First-principles data

| Crystal | Space group | System | Theory | Remark | Computed band gap Eg [eV] | measured |
|---|---|---|---|---|---|---|
| ordered In0.5Ga0.5P | Cm | - | GW (G0W0 from r2SCAN) | - | 1.87 | In0.5Ga0.5P (phase not stated): band gap 1.83 eV (p-type) |
| CoFe2Ni2Pt | P4mm | -2.4% biaxial strain in the (110) plane | r2SCAN+rVV10 | - | 0.00 | - |
| Cl4Cs2Mg | I4/mmm | on the lattice of Cs2CdCl4 | MN12-SX | - | 5.15 | - |
| LaMg2NbO6 | R3 | - | r2SCAN50 | - | 8.56 | - |
| gallium(III) antimonide (GaSb) | R-3m | - | HSE06 | - | 0.52 | GaSb (zinc blende, F-43m): band gap 0.81 eV (0 K, low-temperature photoluminescence) |
| ClIS | P1 | on the lattice of SeICl | MS2 | - | 1.84 | - |
| CaF6InV | P312 | - | WC | doubtful: the run may have ended in a false, metastable or unconverged electronic or spin state | 0.00 | - |
| Cl4RbSTa | C2 | - | PBEsol | - | 2.31 | - |
| MnSi2W5 | P-4m2 | - | HSE06 | - | 0.00 | - |
| antiperovskite Ca3SnO | Pm-3m | - | r2SCAN0 | - | 1.27 | - |
| Ga2InSb3 | Pmm2 | - | r2SCAN | doubtful: the gap is so narrow that the bands may be crossed or inverted | 0.11 | - |
| O6SeTe | R-3 | -1.2% uniaxial strain along [0001] | HSE06 | - | 2.67 | - |
| ordered RbIn0.5Ga0.5H2 | Amm2 | on the lattice of K2InGaH4 | r2SCAN | - | 1.34 | - |
| ilmenite-type zinc tin trioxide | R-3 | -3% biaxial strain in the (0001) plane | HSE06 | - | 3.61 | unstrained ZnSnO3 (R-3): band gap 3.7 eV (powder, optical absorption) |
| RuTeF | P3m1 | - | r2SCAN-L | - | 0.00 | - |
| Al3CoTa2 | R-3m | +0.5% uniaxial strain along [11-20] | HSE06 | - | 0.00 | - |
| Al7Co | Fm-3m | on the lattice of CoPd7 | PBEsol | - | 0.00 | - |
| β-diarsenic tritelluride | R-3m | -1.5% uniaxial strain along [0001] | mBJ | - | 0.26 | unstrained As2Te3 (monoclinic, C2/m): band gap 1.0 eV (0 K) |
| HfTaCd | P4/nmm | - | r2SCAN | - | 0.00 | - |
| Pb4Se2SnTe3 | R3m | - | HSEsol+SOC | doubtful: the k-points may have missed a band edge, or a crossing of bands | 0.17 | - |
| GaSiO3 | P-31m | - | PBEsol | - | 3.75 | - |
| MgHg3SeTe3 | R3m | -1.6% biaxial strain in the (0001) plane | HSE06 | - | 0.17 | - |
| indium mononitride (InN) | F-43m | -4.5% biaxial strain in the (110) plane | PBEsol+D3(BJ) | - | 0.00 | unstrained InN (zincblende, F-43m): band gap 0.61 eV (direct) |
| AgGaS4Zn2 | I-42m | - | DD-r2SCANH | - | 3.18 | - |